DFT results

GGA-PBEsol run on silicon(IV) oxide (Cmcm, orthorhombic) finished: lattice parameter along the a axis = 7.521 angstrom, unit cell dimension b = 16.23 angstrom, unit-cell parameter c = 5.243 angstrom, density = 1.870 g/cm³, average nearest-neighbor distance = 1.608 angstrom, minimum nearest-neighbour distance for Si = 1.604 angstrom [observed: SiO2 (amorphous, fused quartz fiber): density 2.2 g/cm³]
GGA-PBEsol run on NbTa2CN2 (P-6m2, hexagonal) finished: formation energy = -1.0 eV/atom
GGA-PBEsol run on CdMg7S6Te2 (P3m1, trigonal) finished: electron effective mass m* = 0.25 m_e
GGA-PBE run on MnFe3 (P4/mmm, tetragonal) finished: lattice parameter along the a axis = 4.021 angstrom, unit-cell parameter c = 2.802 angstrom, density = 8.153 g/cm³, average nearest-neighbor distance = 2.451 angstrom, shortest Fe–X distance (X in the first shell) = 2.451 angstrom, maximum first-shell Fe–neighbour separation r_max = 2.451 angstrom
GLLB-SC run on ordered MgS0.5Se0.5 (P3m1, trigonal) finished: electron effective mass m* = 0.28 m_e
GGA-PBE run on PbS2O5 (P21/c, monoclinic) finished: cell volume per atom = 15 Å^3/atom
r²SCAN run on CdMn3Rh8O16 (P-4m2) finished: largest atomic spin magnetic moment = 4.440 Bohr magnetons
GGA-PBE run on LaAlSi (I41md, tetragonal), -1% biaxial strain in the (001) plane finished: lattice parameter along the a axis = 4.281 angstrom, unit-cell parameter c = 14.78 angstrom, density = 4.758 g/cm³, average nearest-neighbor distance = 2.721 angstrom, shortest Al–X distance (X in the first shell) = 2.452 angstrom, maximum first-shell Al–neighbour separation r_max = 2.475 angstrom [observed: unstrained LaAlSi (body-centered tetragonal, LaPtGe-type, I41md): a = 4.308, c = 14.662 Å (powder x-ray diffraction)]
DFT-LDA run on Ga2SeTe2, two-dimensional crystal finished: E_vac − E_F = 5.3 eV
GGA-PBE run on Ge2MoCrTe6, two-dimensional crystal, +0.5% uniaxial strain in its plane, at right angles to a shortest lattice vector finished: VBM depth below vacuum = 5.0 eV
DFT-LDA run on YGa3Al4N8 (Pm, monoclinic) (remark: doubtful: it includes the strain energy of another functional's geometry) finished: formation energy = -1.2 eV/atom
SevenNet-l3i5+D3(BJ) (machine-learned potential) run on SrZrO3 (R3m) finished: energy difference ΔE with respect to the Pm-3m phase = -3.68 meV atom⁻¹